Calculated properties

## WP2 (C2/m), (100) surface, 7.4 Å film
DFT-PBEsol results
density of states within about 0.2 eV of the Fermi level: 0.508 states/eV per atom

## InGa₃Se₃S (P3m1), neutral sulfur interstitial (Sᵢ), supercell size: 32 atoms
PBE+D3(BJ) results
largest shift of a host atom: 0.826 Å

## CoSBr (Pmmn), 2D slab, N = 2 layers
vdW-DF-cx results
density of states within about 0.2 eV of the Fermi level: 0.286 states/eV per atom

## SiO₂ (P1), gallium replacing silicon (GaSi) (site 1 of 4), substituted fraction x = 1/8
DFT-PBE results
substitution energy: 5.56 eV

## AlBN₂(11-20) surface (R3m), slab thickness = 8.5 Å
DFT-PBEsol results
surface energy: 1.34 J/m2

## CdMgSSe (P3m1)
MACE-MPA-0 (machine-learned potential) results
volume: 26.7 Å³/atom

## cubic KBH₄(110) surface (F-43m), slab thickness = 7.1 Å
DFT-PBE results
computed band gap: 5.02 eV

## TaNbS₂Se₂ (P3m1), bromine replacing selenium (BrSe) (site 1 of 4), 8.33% Br doping
DFT-PBEsol results
remark: doubtful
density of states within about 0.4 eV of the Fermi level: 0.650 states/eV per atom

## Sn5Ge3Si2 (Cm), In substituting for Sn (next to 4 Sn), 1 in 15
SCAN results
density of states within about 0.4 eV of the Fermi level: 0.113 states/eV per atom

## HfTaNbC3 (Imm2), neutral Hf vacancy, 30-atom cell, from the pure elements
PET-OMat-S (machine-learned potential) results
formation energy: 5.52 eV

## NbNiSi (F-43m), titanium replacing niobium (TiNb), substituted fraction x = 1/8
DFT-PBE results
lattice constant a: 5.657 Å
mean distance from the doped site to its 4 nearest neighbours: 2.362 Å
change in volume per atom: -0.680 %

## BeF2 (P6222), (10-11) surface, 6.6 Å film
DFT-PBE results
computed smallest direct gap: 6.546 eV

## 1T-HfS₂, 2D slab, 1 layer thick
MS2 results
electron affinity: 5.16 eV

## GeCSi10 (Cm)
PET-OMAD-S (machine-learned potential) results
formation energy: 0.12 eV/atom

## Ni₃Fe(100) surface (Pmmn), slab thickness = 8.0 Å
PW91 results
density of states within about 0.2 eV of the Fermi level: 1.017 states/eV per atom
spin polarisation near the Fermi level: -68.82 %
largest spin moment on one atom: 2.918 μB

## rock-salt ScN(001) surface (Fm-3m), slab thickness = 4.5 Å
DFT-PBE results
ionization potential: 3.34 eV

## BaScGa₈ (C2/m)
DFT-PBEsol results
remark: doubtful
density of states within about 0.2 eV of the Fermi level: 0.384 states/eV per atom

## Mo(110) surface, slab thickness = 11.1 Å
LDA (VWN) results
remark: doubtful: it includes the strain energy of another functional's geometry
surface energy: 3.27 J/m2
experimental value: Mo (Im-3m): mean surface energy 2.6 J/m²

## SnSi₂Ge₃ (P3m1), antimony replacing tin (SbSn), substituted fraction x = 1/4
DFT-PBEsol results
lattice constant a: 4.071 Å
lattice constant c: 9.964 Å
mean distance from the doped site to its 4 nearest neighbours: 2.611 Å
change in volume per atom: 0.357 %

## FeCu (P4/mmm)
PET-OMat-S (machine-learned potential) results
remark: doubtful: the cell and its end members may not have kept one structure
energy of mixing from Fe and Cu in the Fm-3m structure: 94.07 meV/atom

## LaB₄C₂ (Amm2)
PBEsol+D3(BJ) results
remark: doubtful
density of states within about 0.4 eV of the Fermi level: 0.206 states/eV per atom

## InP, slab cut parallel to the (110) plane, thickness ≈ 12 Å, Sb substituted for the outermost P
BLYP+D3(BJ) results
computed band gap: 0.53 eV

## TaW(010) surface (Cmmm), slab thickness = 6.9 Å
SevenNet-0 (machine-learned potential) results
surface energy: 3.06 J/m2

## CuInSe₂ (R3m), cadmium replacing indium (CdIn), substituted fraction x = 1/7
PBE+D3(BJ) results
density of states within about 0.4 eV of the Fermi level: 0.144 states/eV per atom

## CdI2-type FeI₂
rev-vdW-DF2 results
remark: not the ground state
lattice constant a: 3.961 Å
lattice constant c: 6.710 Å
density: 5.639 g/cm³
mean distance to the nearest neighbour: 2.803 Å
mean spacing of the layers: 6.710 Å
experimental value: a = 4.04, c = 6.75 Å (CdI2 type), density 5.31 g/cm³ (given as specific gravity)

## TiPtGe (R3m), neutral titanium vacancy (VTi), -0.5% biaxial strain in the (111) plane, 24-atom supercell
DFT-PBEsol results
computed widest gap near the Fermi level: 0.462 eV
computed gap between filled and empty levels: 0.000 eV

## TiGeSi(010) surface (C2/c), slab thickness = 8.3 Å
DFT (r2SCAN) results
remark: doubtful: it includes the strain energy of another functional's geometry
surface energy: 1.46 J/m2

## half-Heusler ErNiSb
DFT-PBEsol results
lattice constant a: 6.257 Å
density: 9.428 g/cm³
mean distance to the nearest neighbour: 2.709 Å
mean distance from Er to its 4 nearest neighbours: 2.709 Å
experimental value: a = 6.271 Å (diffraction)

## Na₄AgAu₃Te₂Se₂ (Fmm2)
DFT-PBEsol results
mean distance from Au to its 12 nearest neighbours: 3.035 Å

## InAlN2 (P3m1), (11-20) surface, 6.6 Å film
DFT-PBEsol results
surface energy: 1.52 J/m2

## NiAgIn₄(100) surface (I422), slab thickness = 13.6 Å
DFT-PBE results
mean distance to the nearest neighbour: 2.740 Å
distance between the film's outermost nuclei: 12.35 Å
shortest distance between two atoms: 2.628 Å

## Hf₃VN₄ (C2/m)
DFT-PBEsol results
volume: 10.6 Å³/atom